{"compound": "hcp Zn", "system": "relaxed from Cmcm", "method": "HSE06", "average volume per atom [Å3/atom]": 15.1, "measured": "volume = 15.21 Å³/atom (diffraction)"}
{"compound": "orthorhombic Hf4Ti4BiAsSb2", "space_group": "Amm2, no. 38", "method": "optB88-vdW", "formation enthalpy [eV/atom]": -0.43}
{"compound": "rhombohedral LaNiCuGa", "space_group": "R3m, no. 160", "system": "[1-100] axis strained uniaxially by -1.5%", "method": "HSE03", "density of states within about 0.2 eV of the Fermi energy [states/eV per atom]": 0.610, "average electron speed at the Fermi level [10⁵ m/s]": 4.407, "strain energy [meV atom⁻¹]": 1.124, "tension-positive uniaxial stress [GPa]": -1.421}
{"compound": "InGa4As5", "space_group": "R3m", "method": "r²SCAN", "a [angstrom]": 4.068, "unit-cell edge length c [angstrom]": 49.97, "crystal density [g/cc]": 5.345, "avg. NN distance r_NN [angstrom]": 2.466}